{"formula": "WHfSe₂Te₂", "sg": "No. 187", "case": "-2% uniaxial strain parallel to [112̄0]", "xc": "r²SCAN+D3(BJ)", "lattice parameter c [Å]": 13.73, "density [g/cm^3]": 8.692, "average nearest-neighbour interatomic distance [Å]": 2.690, "shortest bond length from Se to its first coordination sphere [Å]": 2.576, "maximum distance from Se to its first-shell neighbors [Å]": 2.605, "mean transverse strain ε_trans [%]": 0.779}
{"formula": "zirconium indium sulfide Zr₂InS₃", "sg": "No. 164", "case": "(101̄0) plane strained biaxially by +0.8%", "xc": "GGA-PBE", "lattice parameter c [Å]": 11.42, "density [g/cm^3]": 4.879, "average nearest-neighbour interatomic distance [Å]": 2.730, "shortest bond length from In to its first coordination sphere [Å]": 3.466, "maximum distance from In to its first-shell neighbors [Å]": 3.703, "perpendicular strain ε⊥ along the (101̄0) normal [%]": -0.462}
{"formula": "Ta-Nb-Ru compound TaNbRu₆", "sg": "No. 123", "case": "(100) plane strained biaxially by +1.5%", "xc": "GGA-PBEsol", "lattice parameter c [Å]": 7.794, "density [g/cm^3]": 12.63, "average nearest-neighbour interatomic distance [Å]": 2.718, "shortest bond length from Ru to its first coordination sphere [Å]": 2.718, "maximum distance from Ru to its first-shell neighbors [Å]": 2.763, "perpendicular strain ε⊥ along the (100) normal [%]": -1.765}
{"formula": "Al₄Se₃S", "sg": "No. 156", "xc": "PBE+D3(BJ)", "remark": "doubtful", "lattice parameter c [Å]": 16.13}
{"formula": "silver bismuth oxide AgBiO₂", "sg": "No. 99", "case": "under an applied pressure of 1.5 GPa", "xc": "GGA-PBEsol", "remark": "doubtful", "lattice parameter c [Å]": 3.576}
{"formula": "Nb-Ni-Al compound NbNiAl₂", "sg": "No. 119", "case": "+1% uniaxial strain parallel to [100]", "xc": "GGA-PBE", "lattice parameter c [Å]": 8.189, "density [g/cm^3]": 5.748, "average nearest-neighbour interatomic distance [Å]": 2.693, "shortest bond length from Ni to its first coordination sphere [Å]": 2.693, "maximum distance from Ni to its first-shell neighbors [Å]": 2.822, "mean transverse strain ε_trans [%]": -0.443}
{"formula": "niobium tungsten oxide NbWO₄", "sg": "No. 119", "case": "+1.5% uniaxial strain parallel to [100]", "xc": "LDA", "lattice parameter c [Å]": 8.319, "density [g/cm^3]": 8.684, "average nearest-neighbour interatomic distance [Å]": 1.973, "shortest bond length from O to its first coordination sphere [Å]": 1.962, "maximum distance from O to its first-shell neighbors [Å]": 2.121, "mean transverse strain ε_trans [%]": -0.166}
{"formula": "Ti₂CN", "sg": "No. 123", "case": "(100) plane strained biaxially by +1.5%", "xc": "GGA-PBE", "lattice parameter c [Å]": 4.353, "density [g/cm^3]": 5.014, "average nearest-neighbour interatomic distance [Å]": 2.152, "shortest bond length from Ti to its first coordination sphere [Å]": 2.152, "maximum distance from Ti to its first-shell neighbors [Å]": 2.176, "perpendicular strain ε⊥ along the (100) normal [%]": -0.783}
{"formula": "Cs₃RbClI₃", "sg": "No. 166", "case": "(101̄0) plane strained biaxially by +2%", "xc": "GGA-PBEsol", "lattice parameter c [Å]": 7.842, "density [g/cm^3]": 4.303, "average nearest-neighbour interatomic distance [Å]": 3.748, "shortest bond length from Cl to its first coordination sphere [Å]": 3.748, "maximum distance from Cl to its first-shell neighbors [Å]": 3.921, "perpendicular strain ε⊥ along the (101̄0) normal [%]": -1.273}
{"formula": "copper indium telluride CuInTe₂", "sg": "No. 122", "case": "(100) plane strained biaxially by -0.75%", "experiment": "unstrained CuInTe2 (chalcopyrite, I-42d): a = 6.195, c = 12.418 Å, density 6.1 g/cm³", "xc": "GGA-PBEsol", "lattice parameter c [Å]": 12.30, "density [g/cm^3]": 6.115, "average nearest-neighbour interatomic distance [Å]": 2.615, "shortest bond length from In to its first coordination sphere [Å]": 2.812, "maximum distance from In to its first-shell neighbors [Å]": 2.812, "perpendicular strain ε⊥ along the (100) normal [%]": 0.920}
{"formula": "ilmenite-type ZnSnO₃", "sg": "No. 148", "case": "(101̄0) plane strained biaxially by +1%", "experiment": "unstrained ZnSnO3 (R-3): a = 5.284, c = 14.091 Å (powder, X-ray diffraction)", "xc": "GGA-PBEsol", "lattice parameter c [Å]": 14.18, "density [g/cm^3]": 6.657, "average nearest-neighbour interatomic distance [Å]": 2.035, "shortest bond length from O to its first coordination sphere [Å]": 2.022, "maximum distance from O to its first-shell neighbors [Å]": 2.339, "perpendicular strain ε⊥ along the (101̄0) normal [%]": -0.885}
{"formula": "C40 VSi₂", "sg": "No. 181", "case": "-2.4% uniaxial strain parallel to [112̄0]", "experiment": "unstrained VSi2 (C40, P6222): a = 4.572, c = 6.373 Å; unstrained VSi2 (CrSi2 type, P6222): density 4.71 g/cm³ (X-ray density)", "xc": "r²SCAN", "lattice parameter c [Å]": 6.344, "density [g/cm^3]": 4.825, "average nearest-neighbour interatomic distance [Å]": 2.470, "shortest bond length from Si to its first coordination sphere [Å]": 2.462, "maximum distance from Si to its first-shell neighbors [Å]": 2.664, "mean transverse strain ε_trans [%]": 0.336}
{"formula": "strontium hafnium ruthenium oxide Sr₂HfRuO₆", "sg": "No. 87", "case": "-1.2% uniaxial strain parallel to [110]", "xc": "GGA-PBE", "lattice parameter c [Å]": 8.157, "density [g/cm^3]": 7.012, "average nearest-neighbour interatomic distance [Å]": 2.129, "shortest bond length from O to its first coordination sphere [Å]": 1.979, "maximum distance from O to its first-shell neighbors [Å]": 2.070, "mean transverse strain ε_trans [%]": 0.233}
{"formula": "thallium indium nitride TlInN₂", "sg": "No. 156", "case": "(101̄0) plane strained biaxially by -1%", "xc": "GGA-PBEsol", "lattice parameter c [Å]": 11.55, "density [g/cm^3]": 8.931, "average nearest-neighbour interatomic distance [Å]": 2.174, "shortest bond length from N to its first coordination sphere [Å]": 2.148, "maximum distance from N to its first-shell neighbors [Å]": 2.246, "perpendicular strain ε⊥ along the (101̄0) normal [%]": 0.987}
{"formula": "InGaSeTe", "sg": "No. 187", "case": "+1.2% uniaxial strain parallel to [112̄0]", "xc": "PBE+D3(BJ)", "lattice parameter c [Å]": 16.63, "density [g/cm^3]": 5.457, "average nearest-neighbour interatomic distance [Å]": 2.647, "shortest bond length from Se to its first coordination sphere [Å]": 2.558, "maximum distance from Se to its first-shell neighbors [Å]": 2.571, "mean transverse strain ε_trans [%]": -0.301}
{"formula": "GeSi₄", "sg": "No. 160", "case": "(101̄0) plane strained biaxially by -1%", "xc": "GGA-PBEsol", "lattice parameter c [Å]": 46.93, "density [g/cm^3]": 3.038, "average nearest-neighbour interatomic distance [Å]": 2.345, "shortest bond length from Ge to its first coordination sphere [Å]": 2.369, "maximum distance from Ge to its first-shell neighbors [Å]": 2.383, "perpendicular strain ε⊥ along the (101̄0) normal [%]": 0.555}